DFT-r2SCAN gives a (01-15) slab of delafossite copper tantalum nitride in R-3m (terminated by a half-occupied layer of Cu, with TaN2 beneath, from the bulk band edges) an electron affinity of 3.82 eV.

DFT-r2SCAN gives V_Cu^0 in Cu3In4N5Sr8 in Immm (2a site (0, 0, 0), Cu-rich conditions) a defect formation energy without geometry optimisation of 1.18 eV and a net moment change of 0.0 Bohr magnetons.

r2SCAN+rVV10 with HSE06 band edges predicts that V_Se in BaCuSeTe2Y in Cmcm (remark: further charges may be stable) has a zero-phonon line for hole capture in charge state +1 of 1.07 eV and a Franck–Condon shift for hole capture at charge +1 of 1.36 eV.

r2SCAN+U predicts that Ti and V on each other's sites in TiV2O4 in Fd-3m (charge: 0) has a formation energy of a close antisite pair of 0.81 eV.

r2SCAN with HSE06 band edges predicts that N_In in ordered In0.125Ga0.875N in Cm has a zero-phonon line for hole capture in charge state 0 of 1.90 eV, a Franck–Condon shift for hole capture at charge 0 of 0.61 eV, an avg. phonon energy (h⁺ capture at q = 0) of 47 meV, a S (Huang–Rhys, lower bound) for h⁺ capture at q = 0 of 13.1, a classical energy barrier for hole capture by multiphonon emission at charge 0 of 0.68 eV and an emission peak energy for radiative hole capture in charge state 0 of 1.29 eV.

r2SCAN+rVV10 predicts that Sm2Te5 in Cmcm (remark: 4f levels left out) has an exfoliation energy normalised by in-plane area of 22.9 meV Å⁻², a per-atom exfoliation energy of 31 meV/atom, a N(E_F) of the monolayer of 0.17 per eV per atom, a single-layer work function Φ of 4.98 eV and an overall nucleus-to-nucleus thickness of the 2D sheet of 18.33 Å.

DFT-r2SCAN predicts that a (10-14) slab of B2O6SrZr in R-3 (O-terminated, with O and SrZrB2O2 beneath, from the bulk band edges) has an ionization potential of 6.96 eV.

r2SCAN with HSE06 band edges gives Pt_Sn in Ca2O6PtSn in P21/c an emission linewidth at 300 K for hole capture by the -1 charge state of 0.37 eV.

DFT-r2SCAN predicts that Vac_V^0 in vanadium(II) sulfide in Cmcm (V-rich conditions) has a defect formation energy without geometry optimisation of 1.99 eV.

r2SCAN+rVV10 predicts that hafnium disulphide in P63/mmc has an exfoliation energy normalised by in-plane area of 11.2 meV Å⁻², a per-atom exfoliation energy of 43 meV/atom and an interlayer binding energy for an energetically more favourable stacking of 16.9 meV Å⁻².

r2SCAN+U predicts that a (110) slab of F6MoNaRb2 in Fm-3m (terminated by 2 F, with Rb2NaMoF2 beneath) has a local magnetic moment of the topmost Mo atoms of 1.66 Bohr magnetons.

CCSD(T) embedded in RPA+ predicts that diffusion of interstitial boron in zincblende zinc(II) sulfide (1- charge state) (remark: this method missed its lab check) has an energy barrier for migration in three dimensions of 0.70 eV.

r2SCAN with HSE06 band edges predicts that F_O in Cd2H2O6S in C2/c (8f site at (0.18, 0.13, 0.8), most favorable growth conditions for the defect) has a formation energy E_f of the defect with charge +1 for a Fermi level at the top of the valence band of -1.88 eV and a formation energy E_f of the defect with charge -1 for a Fermi level at the top of the valence band of 5.63 eV.

r2SCAN with HSE06 band edges predicts that V_Al in AlNOZn in Pmc21 (host decomposition products as atomic reservoirs) (remark: further charges may be stable) has a formation energy E_f of the defect with charge -3 for a Fermi level at the top of the valence band of 11.93 eV.

r2SCAN with HSE06 band edges gives Mo on V's site in Sr5V3O12F in P63/m a zero-phonon line for hole capture in charge state 0 of 4.38 eV, a Franck–Condon shift for hole capture at charge 0 of 1.36 eV, an avg. phonon energy (h⁺ capture at q = 0) of 71 meV, a S (Huang–Rhys, lower bound) for h⁺ capture at q = 0 of 19.1, a classical energy barrier for hole capture by multiphonon emission at charge 0 of 1.69 eV and an emission peak energy for radiative hole capture in charge state 0 of 3.03 eV.

DFT-HSE06 gives Ba on Zr's site in monoclinic ZrO2 in P21/c (remark: the host may rearrange around Ba_Zr(0)) a metastable (0/-) level relative to the valence band maximum of 1.73 eV and a metastable (0/-) level's depth below the conduction band minimum of 3.48 eV.

r2SCAN+rVV10 gives HfBi in Pmmn an exfoliation energy normalised by in-plane area of 29.0 meV Å⁻², a per-atom exfoliation energy of 99 meV/atom, a N(E_F) of the monolayer of 0.34 per eV per atom, a single-layer work function Φ of 4.20 eV and an overall nucleus-to-nucleus thickness of the 2D sheet of 4.75 Å.

DFT-HSE06 predicts that the C_i-Al_C complex in diamond (carbon) (remark: Al_C–C_i(+2) has rearranged away from the named sites) has a net magnetic moment of the defect with charge +2 of 1 Bohr magnetons.

DFT-r2SCAN gives a (111) slab of metallic rhodium (Rh-terminated, with Rh beneath) an electron work function of 5.13 eV. In experiments on the (111) surface of Rh (Fm-3m), the work function is 5.6 eV ((111) face).

r2SCAN with HSE06 band edges predicts that a vanadium atom occupying a platinum lattice site in BaO5PtSm2 in P4/mbm has an emission linewidth at 300 K for hole capture by the 0 charge state of 0.59 eV.

DFT-HSE06 gives a (110) slab of Cs2F6KMo in Fm-3m (terminated by 2 F, with Cs2KMoF2 beneath, from the bulk band edges) an electron affinity of 0.57 eV.

DFT-r2SCAN gives aluminum-vacancy-assisted migration of aluminum-site zirconium in aluminium nitride (2- charge state) (remark: this method missed its lab check) an energy barrier for migration in three dimensions of 3.00 eV.

r2SCAN with HSE06 band edges predicts that Sn on Si's site in SrSnSi3O9 in P-6c2 (in the growth that favours it most) has a formation energy (E_F = E_g/2) of 2.17 eV.

DFT-r2SCAN predicts that N_i in gallium(III) nitride has a (3+/2+) level relative to the valence band maximum of -0.53 eV, a (2+/+) level relative to the valence band maximum of -0.17 eV, a (+/0) level relative to the valence band maximum of 1.48 eV and a (0/-) level relative to the valence band maximum of 2.05 eV.